r2SCAN+rVV10 predicts that P4ON6 (space group C2) has a volume of 12.3 Å³/atom.
r2SCAN+rVV10 gives SnICl (space group Pnma, #62) a volume of 34.9 Å³/atom.
r²SCAN gives Ti3Nb3Ga2B (space group P-62m, #189) (no spin) a volume of 15.8 Å³/atom.
vdW-DF3-opt2 predicts that niobium oxide dibromide (space group C2, #5) has a volume of 22.7 Å³/atom.
r2SCAN+U gives CoMnO3 (space group Cmmm, #65) a volume of 10.0 Å³/atom.
r²SCAN predicts that barium chlorate (space group Fdd2, #43) has a volume of 17.0 Å³/atom.
r²SCAN predicts that Cs3Er2Sb3 (space group Cmcm) has a volume of 44.2 Å³/atom.
GGA-PBE predicts that Ca8Ge (space group Fm-3m, #225) has a volume of 40.9 Å³/atom.
r²SCAN gives K2NiAs2 (space group Cmcm) a volume of 25.5 Å³/atom. When it is measured, the volume is 26.32 Å³/atom (diffraction).
GGA-PBE gives hafnium oxysulfide (space group R3m, #160) a volume of 16.1 Å³/atom.
GGA-PBE gives Li3As (space group P6/mmm) a volume of 21.7 Å³/atom. Experimentally, Li3As (P63/mmc) has a volume of 16.27 Å³/atom (diffraction).
r2SCAN+U gives Ba2CeZrO6 (space group C2/m, #12) a volume of 16.0 Å³/atom.
r2SCAN+rVV10 predicts that BaPbBr4 (space group C2/c) has a volume of 36.5 Å³/atom.
r²SCAN gives Li5Fe3O8 (space group P2/m, #10) a volume of 8.6 Å³/atom.
GGA-PBE gives Ta4B2O13 (space group P-1, #2) a volume of 14.7 Å³/atom.
r²SCAN gives NbMnAl (space group P-62m, #189) a volume of 15.9 Å³/atom.
r²SCAN gives sodium scandium tetrafluoride (space group I41/amd, #141) a volume of 11.4 Å³/atom. When NaScF4 (P31) is measured, the volume is 12.50 Å³/atom (293 K, diffraction).
r²SCAN predicts that RuOsB2 (space group Imm2, #44) has a volume of 10.2 Å³/atom.
r²SCAN gives LiPd2Cu (space group Fm-3m, #225) a volume of 13.1 Å³/atom.
r2SCAN+rVV10 predicts that PbBr3 (space group Pm-3m) has a volume of 44.3 Å³/atom.
r²SCAN gives B2SeS (space group R-3m) a volume of 15.8 Å³/atom.
r²SCAN predicts that Ti4Ta2Tc3 (space group I4mm, #107) has a volume of 15.8 Å³/atom.
r2SCAN+rVV10 gives SrSiN2 (space group I-42d, #122) a volume of 13.0 Å³/atom. Measurements on SrSiN2 (P21/c) find a volume of 13.81 Å³/atom (diffraction).
r²SCAN gives CoGa4 (space group Im-3m, #229) a volume of 16.7 Å³/atom.
GGA-PBE gives Ag12Te5S2 (space group P-3m1, #164) a volume of 23.4 Å³/atom.
r²SCAN predicts that BaLaNiO4 (space group I4mm, #107) has a volume of 13.8 Å³/atom.
r2SCAN+rVV10 gives LuAgTe2 (space group P3m1, #156) a volume of 30.5 Å³/atom.
r2SCAN+rVV10 gives barium trisulfide (space group P-421m, #113) a volume of 24.6 Å³/atom. Experimentally, BaS3 (P21212) has a volume of 24.16 Å³/atom (diffraction).
r2SCAN+rVV10 predicts that Tl2PdI4 (space group P21/c, #14) has a volume of 35.5 Å³/atom.
r2SCAN+U gives CrTc3O6 (space group P1) a volume of 10.3 Å³/atom.
r2SCAN+rVV10 gives RuI2F4 (space group P-1, #2) a volume of 19.6 Å³/atom.
GGA-PBE predicts that huntite-type cerium scandium borate has a volume of 11.3 Å³/atom. As measured, it has a volume of 11.03 Å³/atom (diffraction).